Simulation summary

## Ba3B6SnGeO16 (P1)
DFT-PBEsol results
theoretical band gap Eg: 3.4 eV

## Li2TaNbO6 (R3)
PBE0 results
theoretical band gap Eg: 5.7 eV

## rock-salt ScSb (#225)
DFT-PBE results
theoretical band gap Eg: 0.0 eV

## Bi2Li2Se3S(100) surface (#44), 8.4 Å thin film
PBE0@PBE results
theoretical band gap Eg: 1.8 eV

## Ga2Ag2S3Se (#1)
HSE06@PBE results
theoretical band gap Eg: 1.8 eV

## ScCdInO4 (R3m), (11-20) surface, 8.5 Å film
PBE0+D3(BJ)-ATM results
theoretical band gap Eg: 3.9 eV

## CdCl2 (#166)
DFT (LDA) results
theoretical band gap Eg: 3.4 eV
observed: band gap = 6.4 eV (single crystal, near-normal-incidence reflectance)

## SnMnCl6 (#146), sheet, 2-layer
DFT-PBE results
theoretical band gap Eg: 1.1 eV

## ordered CoGe0.5Si0.5(100) surface (#4), 4.5 Å thin film
DFT-PBE results
theoretical band gap Eg: 0.0 eV

## spinel CdIn2O4 (Fd-3m)
HSE06@PBE results
theoretical band gap Eg: 2.3 eV

## MgCO3 (Pnma), (110) surface, 7.0 Å film
DFT-PBE results
theoretical band gap Eg: 3.8 eV

## LiZnN, (110) film, about 10 Å thick, with In for the outermost Li
DFT-PBEsol results
theoretical band gap Eg: 1.1 eV